Computed values

Ti₂CuSn (P4/mmm)
functional: PET-OMat-S (machine-learned potential)
elastic tensor component C44: 87.90 GPa
Poisson's ratio νH in the Hill approximation: 0.306
longitudinal sound velocity vl (polycrystalline): 5.049 km/s
vt (polycrystal): 2.670 km/s
Debye temperature derived from elastic moduli: 347.7 K

L10 TiGa (P4/mmm)
functional: MS-PBEl
remark: doubtful: it includes the strain energy of another functional's geometry
E_f: -0.54 eV atom⁻¹

stannite Cu₂ZnGeS₄ (I4̄2m), (001) biaxial strain, ε = -1.5%
functional: PBEsol
remark: without LO-TO splitting
maximum zone-center phonon frequency (no LO-TO splitting): 376 1/cm

B₂AsSb (P4̄m2)
functional: PBEsol
lowest optical phonon frequency at Γ (imaginary shown as negative): 152.2 1/cm
average κL at 300 K: 286.7 W/m·K
300 K lattice thermal conductivity (LTC) transverse to the c axis: 326.8 W/m·K
c-axis phonon thermal conductivity κph at T = 300 K: 206.6 W/m·K
average lattice thermal conductivity of the isotopically pure crystal at 300 K: 373.7 W/m·K

CsZnP (P6̄m2)
functional: HSE06
volume per atom: 28.6 A^3/atom

Ta₂NbWMo₂ (Cmmm)
functional: HSE06
lowest optical phonon frequency at Γ (imaginary shown as negative): 118.4 1/cm

CuGaI₄ (I4̄), at a pressure of 1 GPa
functional: r2SCAN
volume per atom: 34.8 A^3/atom
measured: CuGaI4 (I-4) at ambient pressure: volume = 35.91 Å³/atom (diffraction)

Ba₃As₂Bi (P6̄2m)
functional: r2SCAN
effective mass of electrons: 0.31 m_0

Hf2CS (R-3m), on the lattice of Hf2CSe
functional: HSE06
density of states within about 0.2 eV of the Fermi energy: 0.267 states/eV per atom
average Fermi velocity: 4.029 10⁵ m/s

TiTaWAl (Pmmm)
functional: PET-MAD-S 1.6 (machine-learned potential)
Hill shear modulus: 65.78 GPa
VRH Young's modulus: 175.1 GPa
Poisson's ratio νH in the Hill approximation: 0.331
longitudinal sound velocity vl (polycrystalline): 4.816 km/s
vt (polycrystal): 2.421 km/s
Debye temperature derived from elastic moduli: 319.0 K

GaB2As2Sb (Imm2)
functional: PET-OMAD-S (machine-learned potential)
bulk modulus B: 95 GPa

Ca₆S₅ (C2/m)
functional: HSE06
E_f: -2.08 eV atom⁻¹